AgGaSe2 (space group No. 156) / MACE-MPA-0 (machine-learned potential) / atomic volume 22.7 Å3/atom [experimental value: AgGaSe2 (I-42d): volume = 24.42 Å³/atom (diffraction)]
Pb4SSe2Te (space group No. 166), ordering with R3m symmetry, 40% of pairs unlike / hybrid DFT (HSE06) / atomic volume 29.9 Å3/atom
FeCo8 (space group No. 139) / EAM (force field) / atomic volume 11.2 Å3/atom
Mg2NiAl (space group No. 194), under uniaxial strain of +0.75% in the [1-100] direction / EAM (force field) / atomic volume 19.1 Å3/atom
Hf2Ir2Co2GaAl (space group No. 115), (001)-plane biaxial strain: -0.8% / DFT-PBEsol / atomic volume 14.4 Å3/atom
Sr3Mg2Li2As4 (space group P-3m1) / hybrid DFT (HSE06) / atomic volume 24.3 Å3/atom
Rh6Pt (space group C2/m), -0.8% uniaxial strain along [010] / hybrid DFT (HSE06) / atomic volume 13.7 Å3/atom
MnFe2Pt2Ni5 (space group No. 123), under uniaxial strain of -0.5% in the [100] direction / DFT-PBEsol / atomic volume 11.8 Å3/atom
Mg4La2PtCd (space group No. 38) / N12 / atomic volume 24.6 Å3/atom
L12 Pd3Sn (space group No. 221), (111)-plane biaxial strain: -1.5% / PET-OMAD-S (machine-learned potential) / atomic volume 15.4 Å3/atom [experimental value: unstrained Pd3Sn (Pm-3m): volume = 15.71 Å³/atom (diffraction)]
Co2AlSn2 (space group No. 164), (10-10)-plane biaxial strain: +1% / DFT (r2SCAN) / atomic volume 16.0 Å3/atom
SnBiSe3 (space group No. 148), (0001)-plane biaxial strain: +0.8% / HSE06+D3 / atomic volume 30.2 Å3/atom